{"compound": "Pt3In2Cu", "space_group": "P-3m1", "method": "LDA", "mean density of states in a window of roughly ±0.2 eV centred on EF [states/eV per atom]": 0.412}
{"compound": "Hf₃N₄", "space_group": "C2/m", "system": "-2.25% biaxial strain in the (001) plane, other dimensions held", "method": "vdW-DF-cx", "calculated bandgap energy [eV]": 0.9, "measured": "unstrained Hf3N4 (I-43d): band gap = 1.8 eV (at an unstated temperature, by x-ray absorption and emission)"}